Simulation summary

[r²SCAN] Ni2AgCu2Al5 in C2/m, +1.2% biaxial strain in the (010) plane: longest center-to-vertex distance in the Ni coordination polyhedron = 2.807 Å, lattice strain Δd/d0 of the (010) planes = -0.749 %
[GW (G₀W₀@r2SCAN)] K8NaLi3P4 in Imm2: calculated band gap Eg = 1.4 eV
[PET-OMat-S (machine-learned potential)] HgZn6S7 in R3m: formation energy per atom = -0.7 eV per atom
[r²SCAN] Sn6S2PoTe3 in C2/m, uniaxial strain ∥ [010]: +0.75%: 589 nm reflectivity = 67.10 %, refractive index at a wavelength of 589 nm = 4.172, k (589 nm) = 4.897, refractive index at a wavelength of 193 nm = 1.234, k (193 nm) = 1.513
[r²SCAN] Sn3Pb3S2Te4 in Pm: volume = 32 Å³/atom
[PET-OMat-S (machine-learned potential)] W4PtGaS8 in F-43m (remark: without LO-TO splitting): ω_max(Γ) = 583 cm^-1
[PET-OMat-S (machine-learned potential)] AuCu3 in I4/mmm, uniaxial strain ∥ [001]: +1.5%: volume = 13 Å³/atom [measured: unstrained AuCu3 (Pm-3m): volume = 13.08 Å³/atom (diffraction)]
[AM05] MoFeIr2 in Pmmm (remark: not the ground state): average DOS within approximately ±0.2 eV of the Fermi level = 0.789 states/eV per atom, Fermi velocity averaged over the Fermi surface = 4.130 10⁵ m/s, spin polarisation in the vicinity of the Fermi level = 2.33 %, maximum local spin moment = 2.314 μ_B
[HSEsol] SrSc2TiO6 in P4/mmm: calculated smallest direct gap = 1.134 eV
[PBEsol+SOC] Ba2UCrO6 in Fm-3m: net spin moment = 0.4 Bohr magnetons per atom
[r²SCAN] Y3Ru2Zn4 in C2/m: Debye temperature ΘD from the average sound velocity = 241.5 K
[GGA-PBEsol] Ti2NbCo6Ni3 in R3m, (11-20)-plane biaxial strain: +1%, cell clamped out of plane: average DOS within approximately ±0.4 eV of the Fermi level = 1.162 states/eV per atom, ΔE vs. the undeformed cell = 3.913 meV/atom, average of the two in-plane principal stresses (tension taken as positive) = 5.317 GPa
[GGA-PBEsol] Mg3Pt3Ga2 in Immm: formation energy per atom = -0.7 eV per atom
[HSE06+BSE] C8H2I4O4 in C2/m: ground-state direct-exciton binding energy = 1.189 eV
[r²SCAN] Cr3S4 in R-3: volume = 16 Å³/atom [measured: Cr3S4 (C2/m): volume = 15.71 Å³/atom (diffraction)]
[r²SCAN] WTeO6 in P2/m: D_calc = 5.787 g/cm³, mean nearest-neighbour distance = 1.894 Å, unit cell dimension a = 7.276 Å, lattice parameter b = 7.574 Å, lattice constant c = 7.314 Å, interaxial angle β in the conventional cell = 119.5 deg
[r²SCAN] CaCuO2 in Cmmm, ε_biax = -3% in the (010) plane: unit cell dimension a = 5.230 Å, lattice parameter b = 11.13 Å, lattice constant c = 3.055 Å, D_calc = 5.064 g/cm³, mean nearest-neighbour distance = 2.038 Å, d_min(O–first shell) = 1.916 Å
[GGA-PBEsol] Fe3B in I-42m, ε_biax = -3% in the (001) plane: lattice strain Δd/d0 of the (001) planes = 2.182 %
[GGA-PBEsol] Nb2CoNiSi4 in Pm: volume = 13 Å³/atom
[HSE] NaSbS2 in C2/c: formation energy per atom = -0.7 eV per atom
[MS-B86bl] La4IrO7 in C2/m, pressurized to 8 GPa: average DOS within approximately ±0.4 eV of the Fermi level = 0.223 states/eV per atom
[GGA-PBEsol] LaNi12B6 in R-3m (remark: without LO-TO splitting): ω_max(Γ) = 631 cm^-1
[PET-OMat-S (machine-learned potential)] LaIn2BiTe4 in P2/m (remark: without LO-TO splitting): ω_max(Γ) = 127 cm^-1
[DFT-LDA] CuIn2BiSe2 in I-4m2: G_VRH = 17.37 GPa, Young's modulus (Voigt–Reuss–Hill average) = 47.14 GPa, elastic stiffness c11 = 86.48 GPa, elastic stiffness c12 = 35.55 GPa, elastic stiffness c13 = 46.73 GPa, elastic stiffness c33 = 64.80 GPa